DFT results

| Compound | Symmetry | System | experiment | Functional | Remark | Result |
|---|---|---|---|---|---|---|
| Zr3PdCu2Al3 | P-62m | - | - | HSE12s+SOC | - | DOS within ~0.2 eV of EF 0.411 states/eV per atom |
| L12 Pd3Sn | - | +1.5% biaxial strain in the (111) plane | - | DFT-LDA | - | minimum optical phonon frequency ω_min at the Γ point (imaginary modes negative) 106.3 1/cm |
| Au4Al3 | I4/mmm, #139 | +5.4% shear strain between [110] and [001] | - | TASK | - | DOS within ~0.2 eV of EF 0.131 states/eV per atom |
| spinel CdV2O4 | - | - | - | r2SCAN meta-GGA | not the ground state | net spin moment 0.57 Bohr magnetons per atom |
| R-phase bismuth iron oxide | - | +1% biaxial strain in the (10-10) plane | unstrained BiFeO3 (R3c): highest zone-centre phonon = 598.84 cm⁻¹ (E mode, highest Raman-active mode) | PET-OMat-S (machine-learned potential) | without LO-TO splitting | top zone-centre optical mode 615 1/cm |
| MgAg2PbSe4 | I-42m | - | - | MACE-MPA-0 (machine-learned potential) | - | atomic volume 29.0 Å3/atom |
| NbMo4Si | Amm2, #38 | +2% uniaxial strain along [001] | - | PET-OMat-S (machine-learned potential) | - | minimum optical phonon frequency ω_min at the Γ point (imaginary modes negative) 82.72 1/cm |
| BaSrCuAg | F-43m, #216 | - | - | DFT-LDA | - | E_f -0.05 eV per atom |
| TiVNb6 | P4/mmm, #123 | - | - | DFT (PBEsol) | - | minimum optical phonon frequency ω_min at the Γ point (imaginary modes negative) 103.8 1/cm |
| Mn4PtNi | Cmmm, #65 | - | - | r2SCAN meta-GGA | doubtful: it relaxed to a cell whose proportions differ from the given one's by over 8% | E_f -0.21 eV per atom |
| molybdenum dinitride (MoN2) | P63/mmc, #194 | at 7.5 GPa | - | HSE06 hybrid DFT | - | calculated E_gap 1.68 eV |
| Cu2CdGeS2Se2 | Fmm2, #42 | -2.4% biaxial strain in the (001) plane | - | DFT (PBEsol) | doubtful: the gap is so narrow that the bands may be crossed or inverted | calculated E_gap 0.12 eV |
| Ac2PH2Br | P-3m1, #164 | - | - | r²SCAN+D3(BJ)-ATM | - | average electronic part of the relative permittivity 6.499; direction-averaged n(0) 2.549 |
| ReTiB2 | Amm2, #38 | - | - | r2SCAN meta-GGA | - | atomic volume 9.9 Å3/atom |
| ordered ZnS0.4Se0.6 | Imm2, #44 | +1.2% uniaxial strain along [010] | ZnS0.4Se0.6 (alloy, F-43m): band gap = 2.83 eV (film, optical transmittance) | HSE06 hybrid DFT | - | calculated E_gap 2.64 eV |
| Ba2ScO3F | P4/nmm, #129 | -2.4% uniaxial strain along [001] | - | r2SCAN meta-GGA | without LO-TO splitting | top zone-centre optical mode 613 1/cm |
| RbAgSe | P4/nmm, #129 | - | - | DFT (PBEsol) | - | atomic volume 27.0 Å3/atom |
| K2PF5 | I4mm, #107 | - | - | DFT (PBEsol) | - | conduction-band effective mass 1.10 m0 |
| Ti2AlN | P63/mmc, #194 | -1% biaxial strain in the (0001) plane | - | r2SCAN meta-GGA | - | DOS within ~0.2 eV of EF 0.448 states/eV per atom; ΔE vs. the undeformed cell 3.009 meV/atom; average in-plane stress (tensile positive) -3.723 GPa |
| ordered In0.5Ga0.5S | R3m, #160 | -2% biaxial strain in the (0001) plane | - | HLE17 | - | calculated E_gap 1.97 eV |
| SrPtO3 | Imma, #74 | +2% biaxial strain in the (100) plane, other dimensions held | - | HISS | - | calculated lowest direct bandgap 2.153 eV; ΔE vs. the undeformed cell 14.30 meV/atom; average in-plane stress (tensile positive) 9.039 GPa |
| TaVPt2Al2 | P-4m2 | - | - | r2SCAN meta-GGA | - | atomic volume 17.6 Å3/atom |
| Y2TeSe | R3m | - | - | r²SCAN+SOC | doubtful | mean carrier speed at the Fermi energy 2.926 10⁵ m/s |
| BaSrPtBr | P21/m, #11 | on the lattice of BaSrPtI | - | OFR2 | - | DOS within ~0.2 eV of EF 0.410 states/eV per atom |